First-principles data

According to HSE06, Li6NP [P-3m1] (2 + 2 superlattice) has an energy of formation of -0.50 eV per atom.
At the HSE06 level, O6PbSnSr2 [P2_1/c] shows a calculated band gap of 2.38 eV.
According to HSE06+D3, SiH3Cl [Cmc21] (at 4 GPa) has a calculated band gap of 6.40 eV.
At the rVV10 level, Mo2SnS6 [P-3m1] (on the lattice of Hf2SnS6) (remark: without LO-TO splitting) shows a top optical phonon of 331 cm⁻¹.
According to PET-OMat-S (machine-learned potential), Heusler Co2GaMn (remark: without LO-TO splitting) has a top optical phonon of 259 cm⁻¹. In the lab, Co2GaMn (Fm-3m) shows a highest zone-centre phonon of 260 cm⁻¹ (film, room-temperature infrared reflectance and transmittance).
At the rev-vdW-DF2 level, NV2Zr [Cmmm] shows a density of states within about 0.2 eV of the Fermi level of 1.064 states/eV per atom and a mean Fermi velocity of 2.036 10⁵ m/s.
According to PBEsol, Mg8Cu2AlZn [P422] (-1% uniaxial strain along [001]) has a density of states within about 0.4 eV of the Fermi level of 0.368 states/eV per atom, an energy relative to the unstrained cell of 0.580 meV/atom and a uniaxial stress, positive in tension of -0.569 GPa.
At the TM level, InNi2Si2 [I4/mmm] (on the lattice of MgNi2Si2) shows a density of states within about 0.2 eV of the Fermi level of 0.548 states/eV per atom.
At the r2SCAN level, Al2GeMgN4 [I-42m] shows a lattice constant a of 4.498 Å, a lattice constant c of 8.720 Å, a density of 3.895 g/cm³, a mean distance to the nearest neighbour of 1.900 Å, a shortest distance from N to its first shell of neighbours of 1.870 Å and a longest distance from N to its first shell of neighbours of 2.054 Å.
According to HSEsol, Ag4C2S5O [P1] (remark: doubtful) has a hole mass (harmonic mean over directions) of 1.147 m_e.
At the LDA level, HfZrSnS6 [Cm] (remark: doubtful: it includes the strain energy of another functional's geometry) shows an energy of mixing from Hf2SnS6 and Zr2SnS6 in the C2/m structure of 0.232 meV/atom.
According to r2SCAN, AgBaLaS3 [Cmcm] has a hole mass (harmonic mean over directions) of 0.670 m_e.
According to r2SCAN, antifluorite dilithium oxide (+2.4% biaxial strain in the (110) plane) has a volume of 8.3 Å³ per atom. In the lab, unstrained Li2O (Fm-3m) shows a volume of 8.26 Å³/atom (diffraction).
At the mBEEF level, CGeSi5Sn [Pmm2] shows a volume of 18.9 Å³ per atom.
According to r2SCAN, HgN2 [C2/m] has an energy of formation of 0.06 eV per atom.
According to r2SCAN, Ta5V [P4/mmm] (-3% uniaxial strain along [110]) (remark: without LO-TO splitting) has a top optical phonon of 218 cm⁻¹.
At the r²SCAN+rVV10 level, As2Rh2Sr [P3_221] shows a density of states within about 0.4 eV of the Fermi level of 0.277 states/eV per atom.
At the BLYP level, MgPb2S2Se2Sn [P2/m] shows a hole mass (harmonic mean over directions) of 0.100 m_e.
At the HSE06 level, Rb4HFBr2 [P2/m] (remark: without LO-TO splitting) shows a top optical phonon of 536 cm⁻¹.
According to PBE0, ordered Sr2Zn0.5Cd0.5Bi2 [Cm] (+2.4% biaxial strain in the (001) plane) (remark: doubtful) has a calculated smallest direct gap of 0.842 eV.
According to HISS, VRh [Cmmm] has a lowest optical phonon at the zone centre (negative if imaginary) of 162.5 cm⁻¹.
According to PET-OMAD-S (machine-learned potential), copper sesquioxide (Cu2O3) [Fdd2] (remark: without LO-TO splitting) has a top optical phonon of 617 cm⁻¹.
At the PBEsol+SOC level, rhombohedral elemental antimony [R-3m] (-0.5% biaxial strain in the (11-20) plane) shows a volume of 29.7 Å³ per atom. When unstrained Sb (R-3m) is measured, the volume is 30.14 Å³/atom (diffraction).
At the BEEF-vdW level, IrMg3Sc4 [P4/mmm] shows an energy of formation of -0.29 eV per atom.